DFT results

* B33 ZrNi, (001) surface plane, film thickness 12.2 Å: revPBE (remark: doubtful: it includes the strain energy of another functional's geometry) E_surf 2.0 J m⁻²
* Ti2S3Se (P3m1), neutral S vacancy (site 1 of 3), 24-atom cell, from the pure elements: r2SCAN (remark: doubtful: it includes the strain energy of another functional's geometry) E_form 2.9 eV
* ordered InSe₀.₅S₀.₅ (P6̄m2), neutral sulfur interstitial (Sᵢ), relative to the pure elements, supercell of 32 atoms: r2SCAN+rVV10 (remark: doubtful: it includes the strain energy of another functional's geometry) E_form -0.2 eV
* Mo₃Al₅ (Pmmm): PBE electronic density of states near the Fermi level (within about 0.4 eV) 0.632 states/eV per atom
* HfSn₄S₁₀ (C2/m), two-dimensional (2D) nanosheet, 2-layer slab: HSE06 (remark: doubtful: the k-mesh, or the interpolation on it, may be too coarse) CBM depth below vacuum 5.3 eV
* W3MoSe4Te4 (Pm), neutral W-on-Te antisite (site 4 of 4), 24-atom cell, from the pure elements: rVV10 E_form 3.9 eV
* Cd₃SeTe₂ (I4̄m2): PBEsol lattice constant a 4.517 Å, c lattice constant 18.96 Å
* Zr₃Si₂, (100) thin film, roughly 11 angstroms thick: LDA work function 3.3 eV
* PbO (lead monoxide) (P4/nmm), two-dimensional (2D) nanosheet, 4-layer slab: rVV10 calculated E_g^dir 1.967 eV [experiment: bulk PbO (P4/nmm): smallest direct gap = 2.84 eV (300 K, optical absorption)]
* ScCd₃ (P6₃/mmc), (0001) surface plane, film thickness 4.8 Å: r2SCAN E_surf 0.9 J m⁻²
* Al₅GaAs₄Sb₂ (P1): AM05 effective mass of electrons 0.10 m_e
* NiO (Fm-3m), (001) surface, 6.1 Å film: PBEsol (remark: not the ground state) electronic density of states near the Fermi level (within about 0.2 eV) 0.846 states/eV per atom